Q: What does PBEsol give for alpha-LiAlO$_{2}$?
A: The lowest ω$_{opt}$(Γ) (< 0 if imaginary) is 256.6 cm⁻¹, the average lattice thermal conductivity at 300 K is 24.19 W m⁻¹ K⁻¹, the lattice contribution to the thermal conductivity normal to the c axis at 300 K is 31.24 W m⁻¹ K⁻¹, the lattice contribution to the c-axis thermal conductivity at 300 K is 10.09 W m⁻¹ K⁻¹ and the isotopically pure lattice thermal conductivity κ$_{pure}$ at 300 K, averaged over x, y and z is 25.20 W m⁻¹ K⁻¹.
Measurements on LiAlO2 (P41212) find a thermal conductivity of 13.5 W/(m K) (300 K, experimental value quoted from Ortiz et al.).